Simulation summary

AgSn2Sb3 (space group No. 9), neutral vacancy on the antimony sublattice (site 3 of 3), 36-atom simulation cell, with respect to the elemental phases by r2SCAN -> formation enthalpy 0.96 eV
Cu3PS4 (space group Pmn21), Sb substituting for S (site 1 of 3), 1 in 16 by HSE06 -> calculated gap between the highest occupied and lowest unoccupied levels 0.615 eV, net magnetic moment of the simulation cell (spin only) 1 μB, max. atomic spin moment ms 0.214 μB
(010)-oriented Y2ScN3 surface (space group No. 71), t_film = 4.8 Å by r2SCAN -> CBM depth below vacuum 2.07 eV
PtNi3 (space group I4/mmm), (100) surface, 5.4 Å film by optB88-vdW -> electronic density of states near the Fermi level (within about 0.2 eV) 1.630 states/eV per atom, DOS spin polarization near EF -63.17 %, max. atomic spin moment ms 0.756 μB
V5Sb4 (space group No. 87), molybdenum dopant on a vanadium site (12-fold site), 1/15 substitution by HSE06 -> electronic density of states near the Fermi level (within about 0.4 eV) 0.452 states/eV per atom
(11-20)-oriented Sc4GaC2Bi surface (space group No. 187), t_film = 8.4 Å by LDA -> calculated bandgap energy 0.00 eV
Mg5Y6Bi (space group No. 71), neutral vacancy on the magnesium sublattice (site 2 of 3), cell size N_atoms = 24 by r2SCAN -> electronic density of states near the Fermi level (within about 0.4 eV) 0.890 states/eV per atom
Ba2Cu3O5 (space group No. 65) by r2SCAN -> electronic density of states near the Fermi level (within about 0.4 eV) 0.264 states/eV per atom
Ti2AlSn (space group No. 123), neutral interstitial xenon atom, 32-atom simulation cell, with respect to the elemental phases by r2SCAN -> formation enthalpy 9.33 eV
CsTe2O6 (space group No. 227), neutral native tellurium interstitial, cell size N_atoms = 36 by rMS-RPBEl -> electronic density of states near the Fermi level (within about 0.4 eV) 0.002 states/eV per atom
Cs2Ge3Te5 (space group C2/m) by LDA -> calculated bandgap energy 0.00 eV
TaMoN (space group Cm), (010) surface, 7.3 Å film by HSE06 -> electron work function 3.75 eV
Ca2ZrSnN4 (space group No. 10), scandium dopant on a calcium site (site 2 of 2), 1/8 substitution by HSE06 -> calculated widest band gap in the vicinity of the Fermi level 1.968 eV, calculated gap between the highest occupied and lowest unoccupied levels 0.000 eV
SnS (stannous sulfide) (space group No. 36), two-dimensional crystal, 2-layer slab by HISS -> calculated bandgap energy 2.18 eV [measured: SnS (orthorhombic monolayer, Pnma): optical gap 1.4 eV (monolayer, UV-visible absorption)]
Ca3La3Sn4 (space group No. 38), zirconium dopant on a lanthanum site (site 1 of 2), 1/9 substitution by PBEsol -> electronic density of states near the Fermi level (within about 0.4 eV) 0.672 states/eV per atom
Ca2Au4Ga3Sn (space group P-4m2), neutral Ca vacancy, 30-atom cell by HSE06 -> electronic density of states near the Fermi level (within about 0.4 eV) 0.330 states/eV per atom